Computed values

Calculations on a neutral tin vacancy defect (site 2 of 3) in Sn5CdTe6 (C2/m) (36-atom cell, μi = μi(pure element)) with MACE-MPA-0 (machine-learned potential) yield an E_form of 0.60 eV.

With EV93, we obtain for the (110) surface of In6AsSb5 (Amm2) (8.4 Å film) a N(E) within ~0.2 eV of EF of 0.335 states/eV per atom.

With PET-OMat-S (machine-learned potential), we obtain for a neutral aluminum vacancy defect in AlMo2 (P-3m1) (Al-rich environment, 27 atoms per supercell) an E_form of 2.70 eV.

With DFT (PBEsol), we obtain for PtNb2(101) (I4/mcm) (thickness t = 10.0 Å) a calculated bandgap of 0.00 eV. In experiments on bulk PtNb2 (P42/mnm), the band gap is 0 eV (a metal, no gap).

With SCAN, we obtain for Mg5STe4 (I-4m2) a hole effective mass (harmonic mean over directions) of 0.524 m_e.

With DFT (r2SCAN), we obtain for GaCu2LaGe (P4/nmm) a volume of 18.1 Å^3/atom.

Calculations on a neutral sulfur vacancy defect (site 2 of 2) in Pb5S4Te (Immm) (30-atom cell, μi = μi(pure element)) with DFT (PBEsol) yield an E_form of 2.14 eV.

With RPA@r2SCAN, we obtain for SnGe4CSi2 (P1) a formation enthalpy of 0.18 eV per atom.

Calculations on neutral oxygen in an interstitial position in PtRu (P4/mmm) (Pt-rich environment, 32 atoms per supercell) with TM (remark: doubtful: it includes the strain energy of another functional's geometry) yield an E_form of 1.88 eV.

With DFT-LDA, we obtain for the (101) surface of V2Sn (I4/mmm) (9.1 Å film) a total magnetic moment per atom of 0.00 μB per atom.

Calculations on Sn2Ni4CaSr (P-6m2) with SevenNet-0 (machine-learned potential) yield a formation enthalpy of -0.36 eV per atom.

With HISS, we obtain for the (100) surface of ZrAu2 (I4/mmm) (5.3 Å film) (remark: doubtful: it includes the strain energy of another functional's geometry) a surface energy of 1.93 J/m2.

Calculations on neutral oxygen in an interstitial position in Zr3MgN (Pmmm) (30-atom host supercell) with EV93 yield a N(E) within ~0.4 eV of EF of 0.614 states/eV per atom.

With hybrid DFT (HSE06), we obtain for P substituting for Ga in zinc-blende GaAs (F-43m) (1 in 16) a calculated E_LUMO − E_HOMO of 0.525 eV.

Calculations on CuAg(001) (P21/m) (thickness t = 12.0 Å) with DFT (r2SCAN) yield a mean NN distance of 2.560 angstrom, a vertical distance between the film's topmost and bottommost nuclei of 10.69 angstrom and a smallest interatomic separation of 2.455 angstrom.

With DFT-LDA, we obtain for AlBAs2(11-20) (R3m) (thickness t = 9.2 Å) (remark: doubtful: it includes the strain energy of another functional's geometry) a surface energy of 0.73 J/m2.

With DFT (r2SCAN), we obtain for Nb2ZrC2(100) (Immm) (thickness t = 4.8 Å) a N(E) within ~0.2 eV of EF of 0.720 states/eV per atom.

Calculations on lithium replacing cadmium in Zn2CdMg2O5 (I-4m2) (on 1 of 5 sublattice sites) with DFT (PBEsol) (remark: doubtful) yield a M_tot per cell of 0.262 Bohr magnetons and a largest local magnetic moment (spin contribution) of 0.030 Bohr magnetons.

Calculations on Ga3InNAs3 (Pm) with DFT (r2SCAN) yield a N(E) within ~0.4 eV of EF of 0.042 states/eV per atom.

With HISS, we obtain for GeO2(001) (C2/m) (thickness t = 10.6 Å) a calculated bandgap of 5.69 eV. When bulk GeO2 (rutile, P42/mnm) is measured, the band gap is 4.68 eV (10 K, optical absorption).

With DFT (PBEsol), we obtain for the (100) surface of ScTi2N2 (Immm) (9.3 Å film) a N(E) within ~0.2 eV of EF of 0.761 states/eV per atom.

With DFT (r2SCAN), we obtain for rhenium replacing germanium in L12 Fe3Ge (on 1 of 8 sublattice sites) (remark: doubtful) an a-axis length of 3.665 angstrom, an average of the 12 shortest interatomic distances from the doping site of 2.618 angstrom and a per-atom volume change ΔV/V0 of -0.083 %.

Calculations on Nb2CN(110) (Cmc21) (thickness t = 12.4 Å) with DFT-LDA yield a calculated bandgap of 0.00 eV.

With hybrid DFT (HSE06), we obtain for Ni3Fe2Mn (P4/nmm) a total magnetic moment per atom of 1.91 μB per atom.